DFT results

Ga$_3$As$_2$Sb in Pm, at the lattice parameters of Al$_3$As$_2$Sb by PBE+D3(BJ) → calculated E$_g$ 0.0 eV
Li$_2$AuAgZn$_2$ in P-6m2 by SevenNet-l3i5 (machine-learned potential) → mean atomic volume 16 Å3/atom
KNa$_2$BN$_2$ in I4/mmm, at the lattice parameters of KAg$_2$BN$_2$ by DFT (r2SCAN) → average nearest-neighbor distance 1.976 angstrom, average nearest-neighbor distance at the 4-coordinate Na site 2.437 angstrom
thortveitite-type magnesium diarsenate in C2/m, -3% equibiaxial strain in (010) by DFT (PBE) → mean atomic volume 12 Å3/atom [lab value: unstrained Mg2As2O7 (C2/m): volume = 11.77 Å³/atom (diffraction)]
NiPtAsI in P3m1 by DFT (PBE) (remark: doubtful) → c 6.409 angstrom
Si$_5$GeP$_8$ in Pm by DFT (PBE) → volumetric mass density 2.566 g/cm³, average nearest-neighbor distance 2.253 angstrom, unit-cell edge length a 9.650 angstrom, lattice parameter b 3.650 angstrom, c 9.676 angstrom, angle between the a and c axes of the conventional cell 118.9 deg
BVO$_4$ in I-4, pressure: 2 GPa by MS2 (remark: doubtful) → directional harmonic mean hole mass ⟨1/m$_h$*⟩⁻¹ 3.150 m0
NaBiZr$_2$O$_6$ in R3, pressure: 4 GPa by MACE-MPA-0 (machine-learned potential) → mean atomic volume 14 Å3/atom
BaPbSn$_2$O$_6$ in P4/mmm by MACE-MPA-0 (machine-learned potential) → G$_{Hill}$ 79.01 GPa, E$_{Hill}$ 198.8 GPa, C$_{11}$ 241.8 GPa, C$_{12}$ 85.86 GPa, C$_{13}$ 82.47 GPa, C$_{33}$ 248.3 GPa
copper(I) orthovanadate (Cu$_3$VO$_4$) in I-42m, +3% [100] uniaxial strain by DFT (PBE) → energy difference ΔE with respect to the unstrained lattice 0.601 meV/atom, uniaxial stress σ (positive in tension) 0.506 GPa
MgCoSn2H6 in Amm2 by MACE-MPA-0 (machine-learned potential) (remark: doubtful: it relaxed to a cell whose proportions differ from the given one's by over 8%) → frequency of the lowest Γ-point optical mode (negative values denote imaginary frequencies) -359.5 cm^-1
Cd$_2$ZnTe$_3$ in I-4m2, biaxially strained by -3% in the (001) plane, cell otherwise fixed by PW91 → energy difference ΔE with respect to the unstrained lattice 15.84 meV/atom, mean in-plane stress (negative in compression) -2.749 GPa
NiCoAl$_2$ in R3m by EAM (force field) (remark: doubtful: it relaxed to a cell whose proportions differ from the given one's by over 8%) → frequency of the lowest Γ-point optical mode (negative values denote imaginary frequencies) 92.57 cm^-1
Sc$_2$InAlO$_6$ in R3, +1% equibiaxial strain in (0001) by DFT (PBE) → average electron effective mass 0.46 m0
silver antimony disulfide (AgSbS$_2$) in Pmmm, +1.6% equibiaxial strain in (001) by DFT (PBEsol) → longest Sb bond length in the first coordination shell 2.696 angstrom, strain along the (001) plane normal -1.177 %
CdNiO2 in R-3m, +1.2% biaxial strain in the (0001) plane by DFT (PBE) → net magnetic moment μ 0.0 μ_B/atom